First-principles data

silicon [No. 206], (001) surface, film thickness: 10.0 Å, termination: H / HSE06 / calculated minimum vertical band gap: 0.945 eV [measured: bulk Si (Ia-3): band gap 0.03 eV (far-infrared transmission)]
ordered Hg0.5Zn0.5Te [No. 186], neutral Zn_Hg center, 32-atom simulation cell, with respect to the elemental phases / optB88-vdW (remark: doubtful: it includes the strain energy of another functional's geometry) / E_form: -1.06 eV
BiSbSeTe2 [C2/m] / r²SCAN+rVV10 (remark: doubtful: it includes the strain energy of another functional's geometry) / enthalpy of formation: -0.27 eV/atom
BaSrS3 [No. 109] / PBEsol+D3(BJ) / mean atomic volume: 25.3 A^3/atom
zinc-blende hafnium carbide, (110) surface, 7.1 Å thick film / PBEsol / mean nearest-neighbour (NN) spacing: 2.094 Å / slab thickness between the outermost nuclei: 5.176 Å / shortest interatomic distance: 2.081 Å
Ti4PdPt3Ge4 [No. 215], neutral Pd_Ge center, 24-atom simulation cell, with respect to the elemental phases / SevenNet-l3i5 (machine-learned potential) / E_form: 0.96 eV
MnP-type nickel monosilicide, Ga_Si center, 6.25% Ga doping, -0.5% biaxial strain in the (001) plane / LDA / average DOS within approximately ±0.4 eV of the Fermi level: 0.261 states/eV per atom
SbNiO3 [No. 146], neutral Sb_Ni center (site 1 of 2), 40-atom simulation cell, with respect to the elemental phases / RPBE (remark: doubtful: it includes the strain energy of another functional's geometry) / E_form: 3.84 eV
hcp palladium [No. 194] / r2SCAN / average DOS within approximately ±0.2 eV of the Fermi level: 2.186 states/eV per atom / average band velocity magnitude at EF: 2.382 10⁵ m/s
MgV2O6 [C2/m], (010) surface, 6.9 Å film / PBEsol / calculated band-gap energy: 2.72 eV
NbMoSe2Te2 [No. 187], As_Te center, substituted fraction x = 1/8 / PBE+D3(BJ) / substitution energy E_sub: 0.48 eV
sodium germanate [No. 8], Sb_Ge center, substituted fraction x = 1/6 / LDA / total spin magnetic moment of the cell: 0.926 μB / maximum site-projected spin moment: 0.169 μB
ScAlO3 [R3c], Ga substituting for Al, 1 in 8 / r²SCAN0 / calculated largest energy gap near the Fermi level: 7.801 eV / calculated ε(lowest unoccupied) − ε(highest occupied): 7.801 eV
Ta2C [Pbcn], (001) surface, 10.7 Å film / WC / vacuum work function: 3.13 eV
tungsten disulfide [No. 194], free-standing 2D crystal, 1L / LDA / VBM depth below vacuum: 5.67 eV [measured: WS2 (R3m): ionisation energy 5.74 eV (film, 1 layer)]
tantalum disulfide [No. 166], free-standing 2D crystal, 3 monolayers / PBE+D3(BJ) / energy of cleavage: 0.56 J m-2